Crystal	Symmetry	Case	experiment	Theory	Volume [Å³/atom]
wurtzite ZnO	P63mc, hexagonal	under 5 GPa pressure	ZnO (P63mc) at ambient pressure: volume = 11.90 Å³/atom (298 K, diffraction)	rigid-ion Morse (force field)	11
ordered Sn0.25Ge0.75	P-6m2, hexagonal	-1% biaxial strain parallel to (0001)	-	GFN1-xTB (tight binding)	26